{"formula": "BS3Si", "sg": "P-3", "xc": "r2SCAN", "calculated band gap [eV]": 2.44}
{"formula": "calcium hydrogen phosphate", "sg": "Cc", "xc": "PBEsol", "volume [Å³ per atom]": 10.8, "experiment": "CaHPO4 (P1): volume 11.05 Å³/atom (diffraction)"}
{"formula": "Rb2LiTlCl6", "sg": "Fm-3m", "xc": "HSE06", "calculated band gap [eV]": 2.93}
{"formula": "30-nm-thick Ga19In17N36 containing Ca–P pairs", "xc": "VASP (HSE06 on PBE+U geometries)", "level above the valence edge [eV]": 0.8035, "barrier to electron capture [eV]": 0.120, "log10 of the SRH lifetime [s]": -8.45, "internal quantum efficiency at 1000 A/cm² [%]": 17.0}
{"formula": "GaN: GaN with 1 C and 3 F added, in charge state −1, structure e5f2c5", "xc": "Our DFT code (PBEsol)", "energy from the start [eV]": -0.03}
{"formula": "Ba2Cd2Pd11Ra2", "sg": "R-3m", "xc": "r2SCAN", "net moment [μB per atom]": 0.00}
{"formula": "CdClF3Sr", "sg": "P4/nmm", "xc": "r2SCAN", "net moment [μB per atom]": 0.00}
{"formula": "RhPdSb2", "sg": "P21/m", "xc": "BEEF-vdW", "volume [Å³ per atom]": 20.5}